DFT results

r²SCAN predicts that ordered Cd<sub>0.375</sub>Hg<sub>0.125</sub>Zn<sub>0.5</sub>Se [R3m, No. 160] (under an applied pressure of 1.5 GPa) has an a-axis length of 4.126 angstrom, a cell parameter along the c axis of 81.95 angstrom, a density of 5.901 g/cm³, a ⟨d<sub>NN</sub>⟩ of 2.494 angstrom, a smallest first-neighbour distance of cadmium of 2.597 angstrom and a d<sub>max</sub> from Cd to its first coordination shell of 2.627 angstrom. HSE predicts that the calcium platinum oxide Ca<sub>2</sub>PtO<sub>4</sub> [Cmmm, No. 65] has an a-axis length of 6.812 angstrom, a unit-cell parameter b of 9.227 angstrom, a cell parameter along the c axis of 3.218 angstrom, a density of 5.569 g/cm³, a ⟨d<sub>NN</sub>⟩ of 2.135 angstrom and a smallest first-neighbour distance of platinum of 2.049 angstrom. HSE06+D3 gives C10H10Cl2CdN6O2 [P-1] an a-axis length of 3.755 angstrom, a unit-cell parameter b of 6.482 angstrom, a cell parameter along the c axis of 14.21 angstrom, a density of 2.115 g/cm³, a ⟨d<sub>NN</sub>⟩ of 1.278 angstrom and a smallest first-neighbour distance of hydrogen of 1.008 angstrom. HSE predicts that beta-tungstia [Pbcn, No. 60] (+3.6% uniaxial strain parallel to [001]) has an a-axis length of 7.405 angstrom, a unit-cell parameter b of 7.723 angstrom, a cell parameter along the c axis of 7.828 angstrom, a density of 6.880 g/cm³, a ⟨d<sub>NN</sub>⟩ of 1.785 angstrom and a smallest first-neighbour distance of tungsten of 1.747 angstrom. In the lab, unstrained WO3 (orthorhombic, Pbcn) shows a density of 7160 kg/m³ (298 K). r²SCAN gives Au7Cu [I4/mmm] an a-axis length of 4.071 angstrom, a cell parameter along the c axis of 16.27 angstrom, a density of 17.76 g/cm³ and a ⟨d<sub>NN</sub>⟩ of 2.836 angstrom. GGA-PBEsol gives the zinc vanadium manganese oxide Zn<sub>2</sub>V<sub>3</sub>MnO<sub>8</sub> [R-3m, No. 166] ((0001) biaxial strain, ε = -1.5%) an a-axis length of 5.735 angstrom, a cell parameter along the c axis of 15.06 angstrom, a density of 5.418 g/cm³, a ⟨d<sub>NN</sub>⟩ of 1.959 angstrom, a smallest first-neighbour distance of vanadium of 1.990 angstrom and a d<sub>max</sub> from V to its first coordination shell of 1.998 angstrom. r²SCAN predicts that the indium bismuth antimonide In<sub>2</sub>Bi<sub>3</sub>Sb [P-6m2, No. 187] (-3% uniaxial strain parallel to [0001]) (remark: doubtful: the k-mesh, or the interpolation on it, may be too coarse) has an a-axis length of 5.729 angstrom, a cell parameter along the c axis of 6.309 angstrom, a density of 9.058 g/cm³, a ⟨d<sub>NN</sub>⟩ of 3.145 angstrom, a smallest first-neighbour distance of bismuth of 3.155 angstrom and a d<sub>max</sub> from Bi to its first coordination shell of 3.671 angstrom. r²SCAN gives B<sub>2</sub>AsBi [R3m, No. 160] (-1% uniaxial strain parallel to [11-20]) an a-axis length of 3.635 angstrom, a cell parameter along the c axis of 35.78 angstrom, a density of 7.478 g/cm³, a ⟨d<sub>NN</sub>⟩ of 2.153 angstrom, a smallest first-neighbour distance of bismuth of 2.269 angstrom and a d<sub>max</sub> from Bi to its first coordination shell of 2.396 angstrom. r²SCAN gives Nb4InGaC2 [P-6m2] an a-axis length of 3.160 angstrom, a cell parameter along the c axis of 14.00 angstrom, a density of 7.959 g/cm³, a ⟨d<sub>NN</sub>⟩ of 2.372 angstrom, a smallest first-neighbour distance of gallium of 2.827 angstrom and a d<sub>max</sub> from Ga to its first coordination shell of 3.160 angstrom. rVV10 gives AtIBr<sub>2</sub> [Cmc2<sub>1</sub>, No. 36] (under an applied pressure of 2 GPa) an a-axis length of 6.960 angstrom, a unit-cell parameter b of 9.101 angstrom, a cell parameter along the c axis of 8.864 angstrom, a density of 5.876 g/cm³, a ⟨d<sub>NN</sub>⟩ of 2.862 angstrom and a smallest first-neighbour distance of astatine of 2.759 angstrom. r²SCAN gives ordered NiGe<sub>0.5</sub>Si<sub>0.5</sub> [Pmc2<sub>1</sub>, No. 26] an a-axis length of 3.377 angstrom, a unit-cell parameter b of 5.707 angstrom, a cell parameter along the c axis of 5.229 angstrom, a density of 7.188 g/cm³ and a ⟨d<sub>NN</sub>⟩ of 2.292 angstrom. r2SCAN+D3(BJ) predicts that W<sub>3</sub>TaS<sub>3</sub>Se<sub>5</sub> [P3m1, No. 156] has an a-axis length of 3.286 angstrom, a cell parameter along the c axis of 25.52 angstrom, a density of 8.514 g/cm³ and a ⟨d<sub>NN</sub>⟩ of 2.495 angstrom. r²SCAN gives MgZrPt<sub>4</sub>Ga<sub>2</sub> intermetallic [Amm2, No. 38] ((001) biaxial strain, ε = +2%) an a-axis length of 7.331 angstrom, a unit-cell parameter b of 3.480 angstrom, a cell parameter along the c axis of 10.48 angstrom, a density of 12.86 g/cm³, a ⟨d<sub>NN</sub>⟩ of 2.634 angstrom and a smallest first-neighbour distance of zirconium of 2.888 angstrom. r²SCAN predicts that indium(II) telluride-II has an a-axis length of 6.232 angstrom, a density of 6.654 g/cm³, a ⟨d<sub>NN</sub>⟩ of 3.116 angstrom, a smallest first-neighbour distance of tellurium of 3.116 angstrom and a d<sub>max</sub> from Te to its first coordination shell of 3.116 angstrom. Experimentally, InTe (Fm-3m) has a = 6.18 Å (cubic rocksalt, 300 K, powder X-ray diffraction). Experimentally, InTe (tetragonal, I4/mcm) has a density of 6.29 g/cm³. r²SCAN predicts that Nb<sub>4</sub>Ir<sub>3</sub>Pt intermetallic [P2/m, No. 10] (under an applied pressure of 7.5 GPa) has an a-axis length of 4.814 angstrom, a unit-cell parameter b of 2.818 angstrom, a cell parameter along the c axis of 9.315 angstrom, a density of 15.30 g/cm³, a ⟨d<sub>NN</sub>⟩ of 2.772 angstrom and a smallest first-neighbour distance of platinum of 2.789 angstrom. HSE gives In<sub>3</sub>AsS<sub>3</sub> [Cm, No. 8] an a-axis length of 13.81 angstrom, a unit-cell parameter b of 4.081 angstrom, a cell parameter along the c axis of 7.158 angstrom, a density of 4.310 g/cm³, a ⟨d<sub>NN</sub>⟩ of 2.469 angstrom and a cell angle beta (conventional cell) of 100.1 °. GGA-PBEsol gives AlVO3 [C2/m] (spins parallel) an a-axis length of 10.74 angstrom, a unit-cell parameter b of 2.831 angstrom, a cell parameter along the c axis of 6.448 angstrom, a density of 4.425 g/cm³ and a ⟨d<sub>NN</sub>⟩ of 1.875 angstrom. r²SCAN gives MgLu3Rh3Cu2 [Amm2] (+0.8% biaxial strain in the (001) plane) an a-axis length of 3.955 angstrom, a unit-cell parameter b of 11.92 angstrom, a cell parameter along the c axis of 6.880 angstrom, a density of 10.09 g/cm³, a ⟨d<sub>NN</sub>⟩ of 2.664 angstrom and a smallest first-neighbour distance of rhodium of 2.575 angstrom. r²SCAN gives Cs2NaNbOF5 [I4mm] (-1% uniaxial strain along [110]) an a-axis length of 6.291 angstrom, a cell parameter along the c axis of 8.757 angstrom, a density of 4.721 g/cm³, a ⟨d<sub>NN</sub>⟩ of 2.255 angstrom, a smallest first-neighbour distance of oxygen of 1.776 angstrom and a d<sub>max</sub> from O to its first coordination shell of 1.776 angstrom. r²SCAN predicts that AgCuZn<sub>4</sub> intermetallic [C2/m, No. 12] ((100) biaxial strain, ε = -4.5%) has an a-axis length of 9.538 angstrom, a unit-cell parameter b of 3.256 angstrom, a cell parameter along the c axis of 5.528 angstrom, a density of 8.754 g/cm³, a ⟨d<sub>NN</sub>⟩ of 2.593 angstrom and a smallest first-neighbour distance of zinc of 2.572 angstrom. r²SCAN gives ScNiGa [P-62m] (+3% uniaxial strain along [1-100]) an a-axis length of 6.939 angstrom, a cell parameter along the c axis of 3.419 angstrom, a density of 6.169 g/cm³, a ⟨d<sub>NN</sub>⟩ of 2.555 angstrom, a smallest first-neighbour distance of gallium of 2.445 angstrom and a d<sub>max</sub> from Ga to its first coordination shell of 3.148 angstrom. r2SCAN+D3(BJ) gives C<sub>12</sub>H<sub>12</sub>Cl<sub>4</sub>N<sub>2</sub>Pd [P-1, No. 2] an a-axis length of 6.748 angstrom, a unit-cell parameter b of 7.095 angstrom, a density of 2.036 g/cm³ and a ⟨d<sub>NN</sub>⟩ of 1.296 angstrom. GGA-PBEsol gives MnPdGa<sub>2</sub> intermetallic [P4/mmm, No. 123] (remark: not the ground state) an a-axis length of 2.780 angstrom, a cell parameter along the c axis of 6.973 angstrom, a density of 9.271 g/cm³ and a ⟨d<sub>NN</sub>⟩ of 2.604 angstrom. r2SCAN+D3(BJ) gives SnHfSe<sub>2</sub>Te<sub>2</sub> [Pm, No. 6] an a-axis length of 6.990 angstrom, a unit-cell parameter b of 3.828 angstrom, a cell parameter along the c axis of 13.21 angstrom, a density of 6.677 g/cm³, a ⟨d<sub>NN</sub>⟩ of 2.754 angstrom and a cell angle beta (conventional cell) of 90.36 °. HSE06+D3 gives C3ClN [P21/m] (at 4.5 GPa) an a-axis length of 4.659 angstrom, a unit-cell parameter b of 5.481 angstrom, a cell parameter along the c axis of 5.721 angstrom, a density of 1.977 g/cm³, a ⟨d<sub>NN</sub>⟩ of 1.263 angstrom and a smallest first-neighbour distance of carbon of 1.158 angstrom. r²SCAN predicts that ordered GeS<sub>0.5</sub>Se<sub>0.25</sub>Te<sub>0.25</sub> [R3m, No. 160] (R3m-type order, 40% pairs of dissimilar atoms) has an a-axis length of 3.908 angstrom, a cell parameter along the c axis of 42.51 angstrom, a density of 4.973 g/cm³ and a ⟨d<sub>NN</sub>⟩ of 2.616 angstrom. r²SCAN gives LaZnGa intermetallic [P6<sub>3</sub>/mmc, No. 194] an a-axis length of 4.489 angstrom, a cell parameter along the c axis of 8.069 angstrom, a density of 6.463 g/cm³ and a ⟨d<sub>NN</sub>⟩ of 2.822 angstrom. r²SCAN predicts that Hf4Co2Cu [R-3m] (-1.2% uniaxial strain along [0001]) has an a-axis length of 4.450 angstrom, a cell parameter along the c axis of 21.03 angstrom, a density of 12.37 g/cm³, a ⟨d<sub>NN</sub>⟩ of 2.621 angstrom, a smallest first-neighbour distance of cobalt of 2.570 angstrom and a d<sub>max</sub> from Co to its first coordination shell of 3.089 angstrom. HSE predicts that PbSnCaSrTe<sub>4</sub> [P2/m, No. 10] (+2% uniaxial strain parallel to [010]) has an a-axis length of 7.927 angstrom, a unit-cell parameter b of 4.685 angstrom, a cell parameter along the c axis of 7.970 angstrom, a density of 5.749 g/cm³, a ⟨d<sub>NN</sub>⟩ of 3.229 angstrom and a smallest first-neighbour distance of lead of 3.292 angstrom. GGA-PBEsol predicts that the strontium palladium iron arsenide SrPdFeAs<sub>2</sub> [F222, No. 22] (+0.8% uniaxial strain parallel to [001]) has an a-axis length of 5.846 angstrom, a unit-cell parameter b of 5.853 angstrom, a cell parameter along the c axis of 11.27 angstrom, a density of 6.884 g/cm³, a ⟨d<sub>NN</sub>⟩ of 2.615 angstrom and a smallest first-neighbour distance of strontium of 3.291 angstrom. r²SCAN gives AgAu5In4Sb4 [P-1] an a-axis length of 6.862 angstrom, a unit-cell parameter b of 6.873 angstrom, a cell parameter along the c axis of 8.238 angstrom, a density of 10.02 g/cm³, a ⟨d<sub>NN</sub>⟩ of 2.751 angstrom and a smallest first-neighbour distance of indium of 2.770 angstrom. HSE06+D3 gives C28H14S2 [P-1] an a-axis length of 8.714 angstrom, a unit-cell parameter b of 10.07 angstrom, a cell parameter along the c axis of 11.63 angstrom, a density of 1.491 g/cm³ and a ⟨d<sub>NN</sub>⟩ of 1.213 angstrom.